Calculated properties

[PBE+U] ZnMnCdS3 (space group Imm2), -0.75% biaxial strain in the (001) plane: maximum local spin moment = 4.466 μ_B
[SCAN] Ta3Se4S2, two-dimensional (2D) nanosheet, on the lattice of Pt3Se4S2: computed band-gap energy = 0.0 eV
[LDA] TiSnCa2O6 (space group Pmm2): mh* (harmonic average over directions) = 1.661 m_e
[PBEsol] ordered Hf0.5Zr0.5O2 (space group P-4m2): lowest ω_opt(Γ) (< 0 if imaginary) = 110.4 cm⁻¹
[r²SCAN] Ni2Li2TeO6 (space group C2/m): net magnetization = 0.0 Bohr magnetons per atom
[SevenNet-0 (machine-learned potential)] Ba2TiNbO6 (space group P4/mmm) (remark: without LO-TO splitting): top zone-centre optical mode = 461 cm⁻¹
[PBE] Ge2Ga2Te5 (space group P-3m1) (remark: doubtful: it includes the strain energy of another functional's geometry): enthalpy of formation = -0.1 eV per atom
[PET-OMat-S (machine-learned potential)] Sr2HfZrO6 (space group Pmm2): V/N = 14 Å3/atom
[PBE0] ordered Mg0.5Hg0.25Zn0.25Te (space group R3m): computed band-gap energy = 1.9 eV
[LDA] ordered AlSe0.75S0.25 (space group P3m1), +1.5% biaxial strain in the (0001) plane: computed band-gap energy = 1.0 eV
[PBEsol] Ta5AlC6 (space group P-3m1): volumetric mass density = 12.90 g/cm³, mean nearest-neighbour distance = 2.204 Å, lattice parameter along the a axis = 3.127 Å, c-axis lattice parameter = 15.26 Å, average distance from the Al site to its 6 nearest neighbors = 2.182 Å
[HSE06@PBE] LiTl2Bi3Se6 (space group C2/m), +0.75% biaxial strain in the (010) plane: computed band-gap energy = 0.8 eV
[LDA+SOC] Ru2TaTi (space group Fm-3m): computed band-gap energy = 0.0 eV
[rev-vdW-DF2] InCaNH2 (space group P-6m2), at 3 GPa: lattice parameter along the a axis = 3.496 Å, c-axis lattice parameter = 8.204 Å, volumetric mass density = 3.269 g/cm³, mean nearest-neighbour distance = 2.163 Å, shortest Ca–X distance (X in the first shell) = 2.307 Å, maximum first-shell bond length around calcium = 2.307 Å
[PBEsol] ordered Mg0.25Zn0.75O (space group P3m1) (remark: doubtful: the differences between the cells may be largely numerical noise or rounding): mh* (harmonic average over directions) = 0.719 m_e
[r²SCAN] ordered AlP0.25As0.75 (space group P-4m2): average electron effective mass = 0.31 m_e
[rSCAN] Hf5N5O2 (space group C2/m), +1.6% biaxial strain in the (001) plane: V/N = 12 Å3/atom
[PBE+D3(BJ)] ordered In0.5Al0.5Sb (space group P-6m2) (remark: doubtful: it includes the strain energy of another functional's geometry): enthalpy of formation = 0.2 eV per atom
[BLYP] Pb5C3Ge2 (space group I-4m2), at 3 GPa: computed band-gap energy = 0.0 eV
[LDA] PdPtSi (space group P-62m): V/N = 14 Å3/atom
[r²SCAN] ReVSe2S2, two-dimensional (2D) nanosheet, +1% uniaxial strain in its plane, at right angles to a shortest lattice vector, other dimensions held (remark: doubtful): conduction band minimum below the vacuum level = 4.5 eV
[SevenNet-l3i5 (machine-learned potential)] PbCd2S3 (space group Imm2): V/N = 29 Å3/atom
[PBE+U+D3(BJ)-ATM] AlCu2ScO4 (space group P-3m1): V/N = 11 Å3/atom
[PBE] zinc-blende ZnTe, +1.5% uniaxial strain along [110]: V/N = 30 Å3/atom; vs experiment: unstrained ZnTe (F-43m): volume = 28.22 Å³/atom (diffraction)
[PBEsol] SnSc2BaO6 (space group P4/mmm): V/N = 13 Å3/atom
[PBE] V3Bi3N8 (space group Pm), +2.4% uniaxial strain along [100], other dimensions held: mean nearest-neighbour distance = 1.921 Å, shortest Bi–X distance (X in the first shell) = 2.199 Å, maximum first-shell bond length around bismuth = 2.346 Å
[revPBE+D3(BJ)] SnPbSr2O6 (space group P4/mmm): computed band-gap energy = 0.0 eV
[PET-OMat-S (machine-learned potential)] perovskite KTO, -3% biaxial strain in the (001) plane: lowest ω_opt(Γ) (< 0 if imaginary) = -178.6 cm⁻¹
[GFN1-xTB (tight binding)] hcp Cu (space group P63/mmc), +2.4% biaxial strain in the (11-20) plane: lowest ω_opt(Γ) (< 0 if imaginary) = 56.19 cm⁻¹
[SCAN] BiRuY (space group F-43m): computed band-gap energy = 0.0 eV
[PBE+D3(BJ)] Cu2Li (space group P-3m1): near-Fermi-level density of states (DOS, window half-width ≈ 0.2 eV) = 0.286 states/eV per atom, average electron speed at the Fermi level = 9.480 10⁵ m/s
[PBEsol] Cd3BeS2Se2 (space group P3m1) (remark: doubtful): mean electronic dielectric constant ε∞ = 6.684, static refractive index n(0) averaged over directions = 2.585